Calculated properties

When hexagonal ordered Cs$_{0.5}$Li$_{0.5}$Te [P6$_3$/mmc, hexagonal] (P = 1.5 GPa) is calculated with PBEsol, the atomic volume is 35 Å³/atom.

When tetragonal LiZnPO$_4$ [I$\bar{4}$, tetragonal] (uniaxial strain ∥ [001]: +2%) is calculated with GLLB-SC, the average electron effective mass is 0.59 mₑ.

When a 2D form of PbBr$_2$ is calculated with PBE, the E$_{form}$ is -1.0 eV/atom.

When rhombohedral ScInAl$_2$O$_6$ [R3, rhombohedral] (+1% (10$\bar{1}$0) biaxial strain) is calculated with PBEsol, the atomic volume is 10 Å³/atom.

When tetragonal FeCo$_3$ [P4/mmm, tetragonal] (+1% (001) biaxial strain) is calculated with PBEsol, the cell parameter a is 2.484 Å, the unit-cell parameter c is 6.937 Å, the crystallographic density D$_x$ is 9.029 g/cc, the mean nearest-neighbor separation is 2.448 Å, the minimum first-shell distance around Co is 2.436 Å and the distance from cobalt to the furthest atom in its first coordination sphere is 2.500 Å.

We ran r²SCAN on cubic PtAg$_3$ [Pm$\bar{3}$m, cubic] (+1.5% (001) biaxial strain) and found that its density of electronic states g(E) within roughly 0.2 eV on either side of the Fermi level is 0.283 states/eV per atom, its Fermi-surface average of v$_F$ is 9.935 10⁵ m/s, its energy relative to the unstrained structure is 2.783 meV per atom and its mean in-plane normal stress in the tension-positive convention is 1.540 GPa.

When orthorhombic HfZr$_2$TiO$_8$ [C222, orthorhombic] (+3% (001) biaxial strain) is calculated with LAK (remark: doubtful), the average electron effective mass is 1.11 mₑ.

When rhombohedral CdScInO$_4$ [R3m, rhombohedral] (uniaxial strain ∥ [0001]: -1.5%) is calculated with PBE, the average electron effective mass is 0.24 mₑ.

When trigonal ordered Cd$_{0.5}$Hg$_{0.5}$Te [P3m1, trigonal] (-2% (0001) biaxial strain) is calculated with Stillinger-Weber (force field), the atomic volume is 33 Å³/atom.

When trigonal In$_2$AlN$_3$ [P3m1, trigonal] (-2% (0001) biaxial strain) is calculated with HSE06@PBE, the calculated energy gap is 1.2 eV.

When monoclinic ordered SnS$_{1.5}$Se$_{0.5}$ [Cm, monoclinic] (P = 3 GPa) is calculated with HSE06@PBE, the calculated energy gap is 1.3 eV.

We ran AM05 on hexagonal Ti$_3$Bi [P6$_3$/mmc, hexagonal] (-1% (0001) biaxial strain) and found that its density of electronic states g(E) within roughly 0.2 eV on either side of the Fermi level is 1.582 states/eV per atom.

When a 2D form of TiSnS$_2$Se$_2$ is calculated with LDA, the density of electronic states g(E) within roughly 0.2 eV on either side of the Fermi level is 0.161 states/eV per atom.

When trigonal W$_2$Mo [P$\bar{3}$m1, trigonal] is calculated with PBEsol, the cell parameter a is 4.453 Å, the unit-cell parameter c is 2.726 Å, the crystallographic density D$_x$ is 16.44 g/cc, the mean nearest-neighbor separation is 2.725 Å, the minimum first-shell distance around W is 2.725 Å and the distance from tungsten to the furthest atom in its first coordination sphere is 2.731 Å.

When 10H-ZnS (+0.8% (10$\bar{1}$0) biaxial strain) is calculated with PBEsol, the energy relative to the unstrained structure is 0.868 meV per atom and the mean in-plane normal stress in the tension-positive convention is 1.054 GPa.

When IrNiSi2 [Pm] is calculated with MACE-MPA-0 (machine-learned potential), the isotropic shear modulus μ (Hill approximation) is 79.37 GPa, the isotropic Young's modulus in the Voigt–Reuss–Hill (VRH) scheme is 207.3 GPa, the VRH Poisson's ratio is 0.306, the polycrystalline longitudinal elastic wave velocity v$_l$ is 5.461 km s⁻¹, the transverse acoustic velocity v$_T$ in polycrystalline form is 2.889 km s⁻¹ and the elastic-constant Debye temperature T$_D$ is 404.7 K.

We ran PBE on hexagonal Sc$_2$GaBi$_3$ [P$\bar{6}$m2, hexagonal] and found that its density of electronic states g(E) within roughly 0.2 eV on either side of the Fermi level is 0.679 states/eV per atom.

We ran r2SCAN+D3(BJ) on triclinic Zn$_4$SiGe$_3$N$_8$ [P1, triclinic] (uniaxial strain ∥ [010]: +1.2%) and found that its atomic volume is 12 Å³/atom.

When monoclinic Si [C2/m, monoclinic] is calculated with SCC-DFTB (tight binding), the transverse acoustic velocity v$_T$ in polycrystalline form is 5.049 km s⁻¹ and the elastic-constant Debye temperature T$_D$ is 602.2 K. In the lab, Si (Fd-3m) shows a transverse speed of sound of 5.35 km/s (298 K, isotropic average from elastic moduli) and a Debye temperature of 640 K (bulk value).

When Na3Cl2Br [P-6m2] (-3% biaxial strain in the (0001) plane) is calculated with PBE+D3(BJ), the calculated energy gap is 3.9 eV.

When Ca4GeN4 [P21/c] (+1.5% biaxial strain in the (010) plane) is calculated with r²SCAN, the energy relative to the unstrained structure is 4.210 meV per atom and the mean in-plane normal stress in the tension-positive convention is 2.844 GPa.

When orthorhombic AlB$_5$N$_6$ [Amm2, orthorhombic] (P = 2 GPa) is calculated with PBE0@PBE, the calculated energy gap is 5.4 eV.

We ran rigid-ion Morse (force field) on GeSiO4 [Cmmm] (+1.6% biaxial strain in the (001) plane) and found that its atomic volume is 9 Å³/atom.

We ran PBE on tetragonal WO$_3$ [P$\bar{4}$2$_1$m, tetragonal] and found that its atomic volume is 14 Å³/atom. Experiment gives WO3 (P21/c) a volume of 13.22 Å³/atom (diffraction).